Simulation summary

Ba₂VO₄ in Pnma by DFT-HSE06 -> size of the largest magnetic moment inside any vanadium atomic sphere 0.70 Bohr magnetons
AgCd₂WO₆ in C2/m by DFT-HSE06 -> size of the largest magnetic moment inside any silver atomic sphere 0.49 Bohr magnetons, size of the largest magnetic moment inside any oxygen atomic sphere 0.10 Bohr magnetons
Zn₂MnTeO₆ in C2/c by DFT-HSE06 -> size of the largest magnetic moment inside any manganese atomic sphere 4.21 Bohr magnetons
Sr₂CoWO₆ in C2/m by DFT-HSE06 -> size of the largest magnetic moment inside any cobalt atomic sphere 2.64 Bohr magnetons; vs observed: Sr2CoWO6 (P21/c): ordered moment 2.35 μB (powder, for Co, 4 K, neutron diffraction)
CsCo2MnBr8 in R-3 by DFT-HSE06 -> size of the largest magnetic moment inside any manganese atomic sphere 4.34 Bohr magnetons, size of the largest magnetic moment inside any cobalt atomic sphere 2.63 Bohr magnetons, size of the largest magnetic moment inside any bromine atomic sphere 0.13 Bohr magnetons
RbNaPdAs in P2₁/m by DFT-HSE06 -> size of the largest magnetic moment inside any palladium atomic sphere 0.17 Bohr magnetons, size of the largest magnetic moment inside any arsenic atomic sphere 0.14 Bohr magnetons
AgNi2IrO6 in R3 by DFT-HSE06 -> size of the largest magnetic moment inside any nickel atomic sphere 1.67 Bohr magnetons, size of the largest magnetic moment inside any iridium atomic sphere 0.95 Bohr magnetons, size of the largest magnetic moment inside any silver atomic sphere 0.20 Bohr magnetons, size of the largest magnetic moment inside any oxygen atomic sphere 0.12 Bohr magnetons
FeTiRuO₆ in P3̄1c by DFT-HSE06 -> size of the largest magnetic moment inside any iron atomic sphere 4.05 Bohr magnetons, size of the largest magnetic moment inside any ruthenium atomic sphere 1.55 Bohr magnetons
C₁₂H₁₄CuN₄O₄ in P2₁ by DFT-HSE06 -> size of the largest magnetic moment inside any copper atomic sphere 0.72 Bohr magnetons
Li₄(O₂)₉ in P2₁/c by DFT-HSE06 -> size of the largest magnetic moment inside any oxygen atomic sphere 0.57 Bohr magnetons
KNaFeSi₄O₁₀ in P1̄ by DFT-HSE06 -> size of the largest magnetic moment inside any iron atomic sphere 3.40 Bohr magnetons
Tutton salt Rb₂Mn(SeO₄)₂·6H₂O by DFT-HSE06 -> size of the largest magnetic moment inside any manganese atomic sphere 4.28 Bohr magnetons
Cu₂UO₂(AsO₄)₂ in C2/m by DFT-HSE06 -> size of the largest magnetic moment inside any copper atomic sphere 0.78 Bohr magnetons
Ag5Mn2F12 in C2/m by DFT-HSE06 -> size of the largest magnetic moment inside any manganese atomic sphere 3.27 Bohr magnetons, size of the largest magnetic moment inside any silver atomic sphere 0.58 Bohr magnetons
KTlUBr₆ in P3̄1c by DFT-HSE06 -> size of the largest magnetic moment inside any uranium atomic sphere 1.94 Bohr magnetons
CsWBr6 in R3m by DFT-HSE06 -> size of the largest magnetic moment inside any tungsten atomic sphere 0.68 Bohr magnetons
CaCrF₅ in C2/c by DFT-HSE06 -> size of the largest magnetic moment inside any chromium atomic sphere 2.40 Bohr magnetons
Cs3Ce2SnS6 in C2/m by DFT-HSE06 -> size of the largest magnetic moment inside any cerium atomic sphere 0.99 Bohr magnetons, size of the largest magnetic moment inside any tin atomic sphere 0.18 Bohr magnetons, size of the largest magnetic moment inside any sulfur atomic sphere 0.10 Bohr magnetons
cobaltaustinite (CaCo(AsO₄)(OH)) by DFT-HSE06 -> size of the largest magnetic moment inside any cobalt atomic sphere 2.57 Bohr magnetons
RuV₄S₈ in P6₃/mmc by DFT-HSE06 -> size of the largest magnetic moment inside any vanadium atomic sphere 1.27 Bohr magnetons, size of the largest magnetic moment inside any ruthenium atomic sphere 0.39 Bohr magnetons
Ni₆OF₁₁ in Amm2 by DFT-HSE06 -> size of the largest magnetic moment inside any nickel atomic sphere 1.82 Bohr magnetons, size of the largest magnetic moment inside any oxygen atomic sphere 0.82 Bohr magnetons
K₃Sr₂PdO₆ in C2/m by DFT-HSE06 -> size of the largest magnetic moment inside any palladium atomic sphere 0.39 Bohr magnetons, size of the largest magnetic moment inside any oxygen atomic sphere 0.12 Bohr magnetons
TlSr₃NiO₆ in C2/c by DFT-HSE06 -> size of the largest magnetic moment inside any nickel atomic sphere 0.91 Bohr magnetons
MnScO3 in P21/c by DFT-HSE06 -> size of the largest magnetic moment inside any manganese atomic sphere 3.33 Bohr magnetons; vs observed: MnScO3 (hexagonal YMnO3 type, P63cm): ordered moment 4 μB (for Mn, approximate, neutron diffraction)